First-principles data

Formula  Space group  System  measured  Functional  Result
LiO  P42/mmc  -  LiO (P63/mmc): volume 8.37 Å³/atom (diffraction)  DFT (LDA)  V/N 10.2 Å³/atom
NiAgIn  P3m1  -1% uniaxial strain along [1-100]  -  DFT-PBEsol  calculated band gap 0.00 eV